We ran HSE06 on Pd5Ag2Te (I4mm) (-2.4% uniaxial strain along [001]) and found that its calculated E_gap is 0.0 eV. Measurements on TiSe2 (1T, normal state (1x1x1), P-3m1) find a band gap of 0.07 eV (300 K, earlier equilibrium experiments). We ran MVS on TiSe2 (R3m) (remark: doubtful: so small a gap may close between the k-points) and found that its calculated E_gap is 0.0 eV. When monoclinic C4H8N2S4 (C2/m) is calculated with DD-r2SCANH, the calculated E_gap is 2.4 eV. When CsCl-type YAs (Pm-3m) is calculated with MS2, the calculated E_gap is 0.0 eV. We ran PBEsol on tetragonal Ba2PdO2F2 (I4/mmm) and found that its calculated E_gap is 0.0 eV. When tetragonal AgCdPS4 (I-4) (constrained to the NaCdPS4 lattice) is calculated with WC, the calculated E_gap is 1.4 eV. When As3Cl14Br (I4/m) is calculated with HSE06, the calculated E_gap is 1.7 eV. We ran WC on tetragonal ScMnRh2 (P4/mmm) and found that its calculated E_gap is 0.0 eV.